First-principles data

r²SCAN gives CsLi4Cl5 in Amm2 a maximum thickness-extensional electromechanical coupling k_t² of 14.4 %, a d33,max of 33.2 pC/N, an e33,max of 0.53 C/m2, a maximum effective transverse piezoelectric coefficient e31,f of 0.53 C/m2, a maximum piezoelectric voltage constant g33 of 433.7 mV m/N and a largest ratio of the squared effective piezoelectric coefficient e31,f to the absolute permittivity of 4.4 GPa.
PET-MAD, harmonic (on a structure that the potential relaxed and DFT didn't) gives BaIn2Te2 in P-3m1 (element: Ba) a minimum optical mode frequency at Γ from a machine-learning force field (MLFF, imaginary modes negative) of 38 cm⁻¹, a MLIP highest zone-center phonon frequency without the non-analytical correction of 119 cm⁻¹, a lowest vibrational wavenumber among modes that double the unit cell (machine-learned force field, negative when imaginary) of 12 cm⁻¹, a frequency of the most unstable phonon mode with a machine-learned interatomic potential (negative, or 0 if all modes are stable) of 0 cm⁻¹, a highest phonon frequency from a machine-learned interatomic potential of 135 cm⁻¹ and an average phonon frequency from a machine-learning interatomic potential of 73 cm⁻¹.
PET-MAD predicts that Al₄CO₄ in Cmc2₁, no. 36 (temperature: 1600) has a mean linear thermal expansion coefficient from 300 to 1600 K by molecular dynamics with a universal interatomic potential of 5.4 ×10⁻⁶ K⁻¹ and a largest minus smallest linear CTE along the crystallographic axes (300 to 1600 K, molecular dynamics with a foundation potential) of 2.9 ×10⁻⁶ K⁻¹.
r²SCAN predicts that RuBe₂ in P6̄2m, no. 189 has a mass per unit volume of 6.94 g/cc, a cohesive energy per atom of 5.06 eV per atom and a N(EF) of 0.099 per eV per atom.
r²SCAN predicts that TaVN₂ in P6̄, no. 174 has a mean atomic volume of 10 A^3/atom.
r²SCAN gives LiSn₃ in Pm3̄m, no. 221 a mean atomic volume of 25 A^3/atom.
r²SCAN gives PaTaC2 in R-3m a magnetic moment of 0.0 μB/atom.
HSE gives Cd₂TiO₄ in Pbam, no. 55 a computed bandgap energy of 3.1 eV.
r²SCAN+rVV10 gives YHCl in R3̄m, no. 166 an E_f of -1.7 eV per atom.
r²SCAN gives UTc₂ in R3̄m, no. 166 a Fermi speed of 2.37 10⁵ m/s.
r²SCAN predicts that Na₄LuO₂F₃ in R3̄m, no. 166 has an E_f of -3.0 eV per atom.
r²SCAN+rVV10 predicts that K₂AuH₂ in I4/mmm, no. 139 has an E_f of -0.2 eV per atom.
r²SCAN gives Ca₂BiVO₆ in Cmc2₁, no. 36 (remark: without LO-TO splitting) a highest phonon wavenumber at q = 0 (without LO–TO splitting) of 859 cm⁻¹.
the Bethe-Salpeter equation (on r²SCAN's bands) predicts that BPS₄ in I222, no. 23 has a S1 exciton binding energy (BSE) of 0.691 eV and an E(S1) − E(T1) of 236.5 meV.
r²SCAN predicts that defect chalcopyrite HgGa₂S₄ has an E_f of -0.7 eV per atom.
GGA-PBE predicts that Ti₃Re₃Si₂P in P6̄2m, no. 189 has a mass per unit volume of 10.20 g/cc, an energy above the lowest-energy combination of other phases of -18 meV/atom, a cohesive energy per atom of 6.55 eV per atom and a N(EF) of 0.27 per eV per atom.
DD-r²SCANH with spin-orbit coupling gives NbSF₃ in Imm2, no. 44 a computed bandgap energy of 5.1 eV.
HSE gives K₂Na₂BeP₂ in R3̄m, no. 166 a computed minimum direct energy gap of 2.06 eV.
anisotropic Eliashberg theory in PBEsol gives Ca₂HfTaN₄ in R3̄m, no. 166 a Tc (aniso. Eliashberg) of 9.5 K.
Experimentally, NiTe2 (P-3m1) has a volume of 22.94 Å³/atom (diffraction). r²SCAN+rVV10 predicts that 1T-NiTe₂ in P3̄m1, no. 164 has a mean atomic volume of 23 A^3/atom.
r²SCAN gives ThRu₃Si₂ in P6/mmm, no. 191 an E_f of -0.8 eV per atom.
HSE gives Sr2AuH3 in P-3m1 a computed bandgap energy of 0.7 eV.
r²SCAN+rVV10 predicts that Ag₂FeGaS₄ in I4̄, no. 82 has a mean atomic volume of 21 A^3/atom.
r²SCAN predicts that LuRhH₃ in Pm3̄m, no. 221 has a mass per unit volume of 10.00 g/cc, a cohesive energy per atom of 3.91 eV per atom and a N(EF) of 0.25 per eV per atom.